DFT results

In experiments on HfRh (Pm-3m), the volume is 16.80 Å³/atom (diffraction). We ran PET-OMAD-S (machine-learned potential) on HfRh [Pmma] (remark: doubtful: it relaxed to a cell whose proportions differ from the given one's by over 8%) and found that its V/N is 16.9 Å³/atom. We ran SevenNet-l3i5 (machine-learned potential) on Co3PtNi2 [P3m1] and found that its V/N is 11.9 Å³/atom. When Ba3NiRu2Ir3As6 [F222] (biaxially strained by -1.2% in the (100) plane) is calculated with MACE-MPA-0 (machine-learned potential), the V/N is 21.5 Å³/atom. When stannite Cu2ZnGeTe4 (biaxially strained by +0.5% in the (110) plane) is calculated with N12, the V/N is 27.1 Å³/atom. When Zr8Cr [I4/mmm] is calculated with r2SCAN, the V/N is 21.8 Å³/atom. We ran r2SCAN on Mn2RhSe4 [C2/m] (spins parallel) (remark: doubtful) and found that its V/N is 19.7 Å³/atom. We ran SevenNet-l3i5 (machine-learned potential) on MnGaGe [P4/nmm] (biaxially strained by +1% in the (001) plane) and found that its V/N is 15.5 Å³/atom. When NiCo2S4 [Fd-3m] (-3% biaxial strain in the (001) plane) is calculated with PET-MAD-S 1.6 (machine-learned potential), the V/N is 13.8 Å³/atom. In experiments on SrCl2 (Fm-3m), the volume is 28.23 Å³/atom (diffraction). We ran HSE06 on SrCl2 [P6_3/mmc] and found that its V/N is 25.6 Å³/atom. When W4Ru3Ir [Fmm2] is calculated with r2SCAN, the V/N is 14.8 Å³/atom. When HfWO4 [P4/nmm] is calculated with PBEsol, the V/N is 10.2 Å³/atom. Measurements on V3Pt (Pm-3n) at ambient pressure find a volume of 13.95 Å³/atom (diffraction). We ran MEAM (force field) on Cr3Si-type V3Pt (under 6 GPa) and found that its V/N is 13.7 Å³/atom.